When Sr₂FeOsO₆ (Fm-3m, No. 225) is calculated with GGA-PBEsol (remark: doubtful), the density of states within about 0.2 eV of the Fermi level is 0.327 states/eV per atom, the spin polarisation near the Fermi level is -10.79 % and the largest spin moment on one atom is 3.785 μB.
When Hf₂TiSiO₈ (Cmm2, No. 35) is calculated with GGA-PBE, the volume is 11.0 Å³/atom.
We ran GGA-PBE on YReRu₂Si₂ (Cmmm, No. 65) (+2% uniaxial strain along [100]) and found that its energy relative to the unstrained cell is 4.811 meV/atom and its uniaxial stress, positive in tension is 4.827 GPa.
When Pb₂ZrTiO₆ (I4/m, No. 87) (+3% biaxial strain in the (001) plane, other dimensions held) is calculated with GGA-PBEsol, the hole mass (harmonic mean over directions) is 0.674 m_e, the energy relative to the unstrained cell is 25.60 meV/atom and the mean in-plane stress, positive in tension is 9.974 GPa.
When ZrWC (P3m1, No. 156) is calculated with GGA-PBE, the volume is 14.5 Å³/atom.
We ran GGA-PBEsol on BaSrHf₂O₆ (P4/mmm, No. 123) (+1.6% biaxial strain in the (110) plane) (remark: doubtful) and found that its hole mass (harmonic mean over directions) is 1.213 m_e and its energy relative to the unstrained cell is 7.117 meV/atom.
We ran LDA on A15 V3Ge (Pm-3n) (-1.5% biaxial strain in the (001) plane) and found that its volume is 12.5 Å³/atom. Experiment gives unstrained V3Ge (Pm-3n) a volume of 13.55 Å³/atom (diffraction).
When CaMgTa₂N₄ (I-4m2, No. 119) (-2.25% biaxial strain in the (001) plane) is calculated with PW91, the density of states within about 0.2 eV of the Fermi level is 0.252 states/eV per atom.
When rutile-type ZrO₂ (+2.4% biaxial strain in the (001) plane) is calculated with GGA-PBE, the lowest optical phonon at the zone centre (negative if imaginary) is 114.1 cm⁻¹.
We ran MACE-MPA-0 (machine-learned potential) on RuCoAl2 (P4/mmm) (+2.25% shear strain between [110] and [001]) and found that its energy relative to the unstrained cell is 2.348 meV/atom and its shear stress is 2.643 GPa.
We ran GGA-PBEsol on Pt₂GeSi (Pmc2₁, No. 26) (-1% biaxial strain in the (001) plane) (remark: doubtful: the k-mesh, or the interpolation on it, may be too coarse) and found that its density of states within about 0.2 eV of the Fermi level is 0.242 states/eV per atom.
When ZrTiN2 (P4/mmm) is calculated with optB88-vdW, the lowest optical phonon at the zone centre (negative if imaginary) is 217.0 cm⁻¹.